DFT results

* scrutinyite-type O2Sn: HSE06 hybrid DFT calculated E_g (direct) 3.217 eV; vs measured: O2Sn (Pbcn): band gap 3.74 eV (film, optical transmission)
* HgSSeZn (P2221): HSE06 hybrid DFT calculated E_g (direct) 1.136 eV
* AgAt (F-43m): HSE06 hybrid DFT calculated E_g (direct) 1.480 eV
* Cd2MgS4Zn(11-20) slab (R3m), 8.0 Å film: WC calculated E_g (direct) 2.309 eV
* CdO4Se (Pmn21): DFT (PBEsol) calculated E_g (direct) 2.198 eV
* GaIn3PSb3(11-20) slab (R3m), 4.4 Å film: DFT (PBEsol) calculated E_g (direct) 1.427 eV
* Mo2S3Te (P2/m), sheet, 3 layers: N12-SX calculated E_g (direct) 1.846 eV
* O4TiZr(100) slab (P-421m), 7.1 Å film: HSE06 hybrid DFT calculated E_g (direct) 4.322 eV; vs measured: bulk O4TiZr (alloy, Pbcn): band gap 3.65 eV (diffuse reflectance at room temperature)
* BeCd3S2Te2(11-20) slab (R3m), 6.3 Å film: DFT (PBEsol) calculated E_g (direct) 1.710 eV
* BaCrO4 (Pnma), (100) surface, 4.5 Å film: r2SCAN meta-GGA calculated E_g (direct) 3.289 eV; vs measured: bulk BaCrO4 (Pnma): band gap 2.6 eV
* SnTeS4 (P2/m): HSE12s calculated E_g (direct) 1.615 eV
* MgO2Zn(100) slab (Pmmn), 4.5 Å film: HSE06 hybrid DFT calculated E_g (direct) 1.189 eV; vs measured: MgO2Zn (alloy, P63mc): band gap 4.5 eV (film)
* Cl4Cs2F2Ge(100) slab (I4/mmm), 3.5 Å film: HSE06 hybrid DFT calculated E_g (direct) 5.082 eV
* I6LuSb (C2), two-dimensional crystal, 3 layers: HSE06+D3 calculated E_g (direct) 3.318 eV
* Cl2Cs2F2Pb(100) slab (I4/mmm), 9.7 Å film: N12-SX calculated E_g (direct) 5.098 eV
* SnTe2(110) slab (Pa-3), 7.9 Å film: HSE06 hybrid DFT (remark: doubtful: the cells may differ in a second way, such as a distortion that only some of them made, so their differences needn't come from the stated change) calculated E_g (direct) 0.604 eV
* Hf5S6Se4 (C2/m), two-dimensional crystal, 1 layer: optB88-vdW calculated E_g (direct) 1.152 eV
* PbSn2Te3(010) slab (Immm), 9.5 Å film: HISS+SOC calculated E_g (direct) 0.257 eV
* Sb3ScSe4Te2 (Pm): HSE06+D3 calculated E_g (direct) 1.105 eV
* AlAs3In2(110) slab (C2221), 5.6 Å film: HSE06 hybrid DFT (remark: doubtful: the cells may differ in a second way, such as a distortion that only some of them made, so their differences needn't come from the stated change) calculated E_g (direct) 1.201 eV
* PtS5Se5Sn4 (Cm): rSCAN calculated E_g (direct) 1.076 eV
* CeSe3Yb(100) slab (Cmcm), 6.0 Å film: DFT (PBEsol) (remark: doubtful: the gap is so narrow that the bands may be crossed or inverted) calculated E_g (direct) 0.100 eV
* H6LiNa2Rh(110) slab (Fm-3m), 7.6 Å film: HSE06 hybrid DFT calculated E_g (direct) 3.847 eV
* Pt3S2Se3Te (Cm), two-dimensional crystal, 2 layers: DFT-LDA calculated E_g (direct) 0.560 eV